When tetragonal TiKRbCl6 [I-4, No. 82] is calculated with PET-OMAD-S+D3(BJ) (machine-learned potential), the volume is 24.3 Å³/atom.
When hexagonal NiTi6S2 [P-62m, No. 189] is calculated with DFT-PBEsol, the volume is 14.1 Å³/atom.
We ran DFT-PBEsol on Ag2Al2S3Te [C2] (+0.8% uniaxial strain along [001]) and found that its volume is 22.7 Å³/atom.
We ran WC on rhombohedral BiGaMg2O6 [R3, No. 146] and found that its volume is 11.1 Å³/atom.
We ran DFT-PBEsol on hexagonal TiCsI3 [P63/mmc, No. 194] (under biaxial strain of -1% in the (10-10) plane) and found that its volume is 36.2 Å³/atom.
Experiment gives PdTe2 (P-3m1) at ambient pressure a volume of 23.90 Å³/atom (113 K, diffraction). When cubic PdTe2 [Pa-3, No. 205] (at 4 gigapascals) is calculated with WC, the volume is 22.7 Å³/atom.
Measurements on unstrained Hg2SO4 (P2/c) find a volume of 16.59 Å³/atom (295 K, diffraction). When monoclinic Hg2SO4 [P2/c, No. 13] (under biaxial strain of -1.2% in the (001) plane) is calculated with rev-vdW-DF2, the volume is 16.9 Å³/atom.
When TaNb3Pt2Si4 [Cm] is calculated with DFT-r2SCAN, the volume is 15.2 Å³/atom.
When unstrained WPbO4 (I41/a) is measured, the volume is 14.91 Å³/atom (diffraction). We ran DFT-PBEsol on tetragonal WPbO4 (uniaxial strain ∥ [001]: +0.5%) and found that its volume is 14.8 Å³/atom.
When tetragonal BiYO4 [I41/amd, No. 141] (under biaxial strain of -2.4% in the (001) plane) is calculated with DFT-r2SCAN, the volume is 15.1 Å³/atom.
We ran DFT-PBEsol on orthorhombic InHf3O [Cmcm, No. 63] (under biaxial strain of -1.5% in the (001) plane) and found that its volume is 17.0 Å³/atom.
We ran PET-OMat-S (machine-learned potential) on rhombohedral Ni2Ru6Sc3Hf [R3m, No. 160] and found that its volume is 15.7 Å³/atom.
We ran EAM (force field) on rhombohedral Al10TiTa [R-3, No. 148] (under biaxial strain of -0.5% in the (11-20) plane) (remark: doubtful: it relaxed to a cell whose proportions differ from the given one's by over 8%) and found that its volume is 16.9 Å³/atom.
We ran DFT-PBEsol on monoclinic Pb4Ge7C5 [Pm, No. 6] and found that its volume is 19.2 Å³/atom.
We ran DFT-PBEsol on BaTa2Se2S4 [Cm] (at 1 GPa) and found that its volume is 26.5 Å³/atom.
In experiments on Sc2Te3 (Fddd), the volume is 29.41 Å³/atom (298 K, diffraction). When Sc2Te3 [Fddd] is calculated with PET-OMAD-S (machine-learned potential), the volume is 28.5 Å³/atom.
We ran DFT-HSE06 on orthorhombic Sn2Ge3Se2Te3 [Imm2, No. 44] (uniaxial strain ∥ [001]: +1.5%) and found that its volume is 28.2 Å³/atom.
When monoclinic TiRb2Br4I2 [C2/m, No. 12] is calculated with BEEF-vdW, the volume is 39.1 Å³/atom.
When rhombohedral TiSrH4 [R-3m, No. 166] (at 4 gigapascals) is calculated with DFT-HSE06, the volume is 10.0 Å³/atom.
When tetragonal Al2GeSe [I-42d, No. 122] (under biaxial strain of -1.6% in the (001) plane) is calculated with MS1, the volume is 23.4 Å³/atom.
We ran MACE-MPA-0 (machine-learned potential) on MgB2GeO6 [R-3] and found that its volume is 9.0 Å³/atom.
When hexagonal Al3Ir6Y2B [P-6m2, No. 187] is calculated with DFT-PBEsol, the volume is 15.9 Å³/atom.
When trigonal AlIn5N3Sb3 [P3m1, No. 156] is calculated with DFT-r2SCAN, the volume is 22.7 Å³/atom.
When trigonal Ag2LiPt9 [P-3m1, No. 164] (under biaxial strain of +0.8% in the (0001) plane) is calculated with DFT-PBEsol, the volume is 15.0 Å³/atom.